formula & symmetry & case & functional & result & experiment \\
\hline
KMgP & No. 129 & - & HSE06 & E$_{f}$ -0.74 eV atom⁻¹ & - \\
RbLiMnI4 & I-4 & - & r²SCAN+U & E$_{f}$ -1.25 eV atom⁻¹ & - \\
calcium hexafluorotitanate (CaTiF$_{6}$) & No. 225 & - & r²SCAN0 & calculated band gap 8.42 eV & - \\
CsAu$_{2}$F$_{7}$ & No. 64 & - & r2SCAN & net spin moment 0.00 Bohr magnetons per atom & - \\
Ba$_{3}$ZnTiN$_{4}$ & No. 129 & - & r2SCAN & net spin moment 0.00 Bohr magnetons per atom & - \\
Fe2Al5 & C2/m & no spin & r2SCAN & mass per unit volume 4.15 g/cc; atomisation energy per atom 4.05 eV atom⁻¹; N(E$_{F}$) 0.389 per eV per atom & Fe2Al5 (Cmcm): density = 3.963 g/cm³ (X-ray) \\
CsTiF4 & Pmna & transition: Néel & r²SCAN+U fit to orders & θ$_{CW}$ (fit to energies of magnetic configurations) -73 K; magnon band width W$_{mag}$ (fit to spin configurations) 37 meV; magnon velocity from energy mapping 16.0 km s⁻¹ & - \\
iron tellurate (Fe$_{2}$TeO$_{6}$) & No. 4 & - & r²SCAN+rVV10 & mean atomic volume 10.6 Å3/atom & Fe2TeO6 (P42/mnm): volume = 10.69 Å³/atom (diffraction) \\
Ca4SbPO & I4mm & - & diffusion Monte Carlo on cohesion (with LDA's fixed nodes, against r²SCAN+rVV10) & DMC correction to E$_{coh}$ -0.37 eV atom⁻¹ & - \\
Gd$_{6}$ReC$_{3}$ & No. 12 & - & r2SCAN & E$_{f}$ -0.02 eV atom⁻¹ & - \\
rubidium ferrite (RbFeO$_{2}$) & No. 122 & - & HSE06 & net spin moment 0.00 Bohr magnetons per atom & - \\
Hf$_{2}$Cr$_{3}$Re & No. 194 & - & r2SCAN & E$_{f}$ -0.09 eV atom⁻¹ & - \\